DFT results

crystal & space group & functional & volume [Å³/atom] & expt. \\
\hline
RbLuHf2O6 & P-3m1 & HSE06 & 13.3 & - \\
Be4In5Ir3S16 & R-3m & r2SCANh & 18.3 & - \\
RbLiSb2O6 & P-31m & HSE06 & 16.1 & - \\
VMoO4F2 & P-1 & r2SCAN+rVV10 & 12.0 & - \\
WSeBr3 & C2/m & r2SCAN+rVV10 & 26.8 & - \\
RbPbBr3 & Pna2_1 & r2SCAN+rVV10 & 36.6 & - \\
Cm3Pd2Ga5Al4 & Amm2 & r2SCAN & 18.9 & - \\
Dy3ScS4 & P4/mmm & r2SCAN & 20.2 & - \\
BHS & Cc & r2SCAN & 11.3 & - \\
CdHfF6 & Fm-3m & r2SCAN & 18.8 & - \\
TlBa2TaO6 & Fm-3m & r2SCAN & 15.0 & - \\
TiCoB & P-62m & PBEsol & 10.0 & - \\
HgCdP2S6 & P-31c & r2SCAN+rVV10 & 22.0 & - \\
BaSr2F6 & P-3m1 & PBE0 & 17.5 & - \\
Cs2AgMnF6 & I4/mmm & r2SCAN+U & 17.5 & - \\
Ta2Ni3Ge & P6_3/mmc & r2SCAN & 13.2 & - \\
FeIn2AlO6 & P-6m2 & r2SCAN+U & 11.3 & - \\
LaBC5 & I-4m2 & r2SCAN & 8.5 & - \\
Li10Cr2N7 & R-3 & r2SCAN & 10.6 & - \\
NiTa3S6 & P6_3/mcm & r2SCAN & 17.3 & - \\
CsFe4S4I & Cmmm & r2SCAN & 25.9 & - \\
MnTiO4 & I41/a & r2SCAN+U & 9.9 & - \\
CsRu(PO4)2 & C2/m & r2SCAN & 15.5 & - \\
full-Heusler Co2ZrSn & - & PBE & 15.6 & volume 15.13 Å³/atom (diffraction) \\
VS & Cmcm & r2SCAN & 15.7 & VS (P63/mmc): volume 14.21 Å³/atom (diffraction) \\
VMnSb4 & I422 & r2SCAN & 21.2 & - \\
Li2MnN2H2 & Ima2 & r2SCAN+rVV10 & 8.7 & - \\
Li7W4N8 & R-3m & r2SCAN & 8.9 & - \\
cubic Laves phase CeAl2 & - & r2SCAN & 21.2 & volume 21.74 Å³/atom (diffraction) \\
TaIr & Pnma & PBE & 16.5 & TaIr (Pmma): volume 15.47 Å³/atom (diffraction) \\
Mn4Fe5Co6Si5 & I-4 & r2SCAN & 10.8 & - \\
ZrNb2Ni2B4 & Immm & r2SCAN & 10.8 & - \\